First-principles data

crystal	symmetry	theory	V/N [Å3/atom]	measured
ordered PbSnSTe0.75Se0.25	R3m	DFT-PBE	30.0	-
Fe	Fd-3m	MEAM (force field)	12.3	Fe (Im-3m): volume 11.73 Å³/atom (diffraction)